First-principles data

aluminum thiophosphate, nanosheet, cell parameters taken from CrPS4 by hybrid DFT (HSE06) => electron affinity χ 3.7 eV
GeAl2 (P-3m1) by DFT (PBE) (remark: without LO-TO splitting) => highest optical phonon frequency at Γ 279 cm⁻¹
ordered MoSi0.5Ge1.5 (Pm), under an applied pressure of 10 GPa by PW91 => near-Fermi-level density of states (DOS, window half-width ≈ 0.4 eV) 0.132 states/eV per atom
ordered Mg0.5Cd0.5S0.5Se0.5 (R3m) by DFT (PBEsol) => E_f -0.9 eV atom⁻¹
cubic rubidium hexabromostannate, (110) in-plane biaxial strain of +1% by PET-OMat-S+D3(BJ) (machine-learned potential) => atomic volume 35 A^3/atom
Li5BiO (F-43m) by PBE0@PBE => calculated smallest valence-to-conduction band gap at the same k-point 1.322 eV
Y2PtZn (P4/mmm), +1% biaxial strain in the (001) plane by DFT (PBEsol) => atomic volume 21 A^3/atom
MoNbS4 (molybdenum niobium sulfide) (P-6m2), (0001) in-plane biaxial strain of +1.2% by RPBE => near-Fermi-level density of states (DOS, window half-width ≈ 0.2 eV) 0.443 states/eV per atom
ordered Ge0.5Si0.5O2 (Pc), +3% biaxial strain in (001), no Poisson relaxation by PBE0@PBE => calculated smallest valence-to-conduction band gap at the same k-point 7.436 eV
MgSc2C2 (magnesium scandium carbide) (P-6m2), (0001) in-plane biaxial strain of +0.5% by MACE-MPA-0 (machine-learned potential) => lowest zone-center optical phonon frequency (negative if imaginary) -58.62 cm⁻¹
AlTaO4 (C2/m) by DFT (PBEsol) => atomic volume 12 A^3/atom; vs expt.: volume 11.73 Å³/atom (diffraction)
Pb2HfSnO6 (Pmm2), +1.2% biaxial strain in the (001) plane by DFT (PBEsol) => energy relative to the unstrained structure 3.225 meV atom⁻¹, avg. in-plane stress (+ = tension) 3.322 GPa
ordered Mg0.75Zn0.25O (Pmmm) by GW (G₀W₀@PBE) => calculated smallest valence-to-conduction band gap at the same k-point 5.711 eV
LiLa2ZnIn2 intermetallic (P-6m2) by PET-OMat-S (machine-learned potential) => E_f -0.4 eV atom⁻¹
beta-hafnium by DFT (PBE) => near-Fermi-level density of states (DOS, window half-width ≈ 0.2 eV) 1.908 states/eV per atom, E − E_hcp 182.1 meV atom⁻¹
SnSbCl (P3m1) by DFT-LDA => atomic volume 28 A^3/atom
CoNi2 intermetallic (Fm-3m) by optB86b-vdW (remark: doubtful: the average over energy may be far from the value at the Fermi level itself, and can even change the other way) => near-Fermi-level density of states (DOS, window half-width ≈ 0.2 eV) 1.835 states/eV per atom
wolframite-type scandium tantalate by DFT (PBE) (remark: doubtful) => hole eff. mass (directional harmonic avg.) 3.211 m_e
PtAu7 intermetallic (Fm-3m) by WC => calculated VBM–CBM gap 0.0 eV
TiReS3Se (P3m1), (0001) in-plane biaxial strain of -1% by DFT-LDA => calculated VBM–CBM gap 0.0 eV
Co21B6Ge2 (Fm-3m) by DFT (PBE) => E_f -0.2 eV atom⁻¹
Sn3SeTe2 (P-3m1), under an applied pressure of 4 GPa by DFT (PBEsol) => lattice parameter a 4.279 angstrom, c lattice constant 10.38 angstrom, mass density 6.963 g/cm^3, mean nearest-neighbour (NN) spacing 2.994 angstrom, distance from tellurium to the closest atom in its first coordination shell 3.062 angstrom, d_max from Te to its first coordination shell 3.066 angstrom
cobalt aluminide (R-3m), (0001) in-plane biaxial strain of +1% by DFT (PBEsol) => magnetization M 0.7 Bohr magnetons per atom
monoclinic zinc tungstate, (100) in-plane biaxial strain of -2% by DFT (PBE) => d_max from W to its first coordination shell 2.140 angstrom, strain perpendicular to the (100) plane 1.927 %